Simulation summary

[r2SCAN] La₂Ti₂O₇ (No. 36): atomic volume = 12.7 Å³/atom; vs observed: La2Ti2O7 (P21): volume = 12.65 Å³/atom (diffraction)
[r2SCAN] NdAlO3 (R-3c): atomic volume = 10.6 Å³/atom; vs observed: volume = 10.69 Å³/atom (diffraction)